Cu3In2(0001) surface (#164), 10.8 Å film
functional: HSE06
remark: doubtful
DOS near EF (about ±0.2 eV): 0.337 states/eV per atom

Pt5Cu2Ga(100) surface (#55), 5.4 Å film
functional: BEEF-vdW
DOS near EF (about ±0.2 eV): 0.928 states/eV per atom

AgCoTe2 (#166)
functional: PBEsol
volume per atom: 23.7 Å³/atom

La2Y4Sn3O2(101) surface (#139), 9.1 Å film
functional: HSE06
ionization potential: 2.61 eV

Ruddlesden-Popper Sr2TiO4 (#139)
functional: PBEsol
lattice constant a: 3.876 Å
c: 12.52 Å
density: 5.069 g/cm3
average nearest-neighbor distance ⟨dNN⟩: 2.100 Å
shortest interatomic contact: 1.938 Å
measured: a = 3.89, c = 12.609 Å (tetragonal Ruddlesden-Popper n=1, ceramic, powder XRD), density = 4.7 g/cm³

TaSn2PtSe8 (#6), two-dimensional (2D) nanosheet, 1 layer
functional: r2SCAN+rVV10
DOS near EF (about ±0.2 eV): 0.251 states/eV per atom

Mn8Co (#139)
functional: r2SCAN
remark: not the ground state; doubtful
incompressibility: 308 GPa

Mg7In2Ga (P3m1), neutral Mg vacancy (next to 4 In and 6 Mg), 70-atom cell, from the pure elements
functional: r2SCAN
remark: doubtful
formation energy E_f: 0.80 eV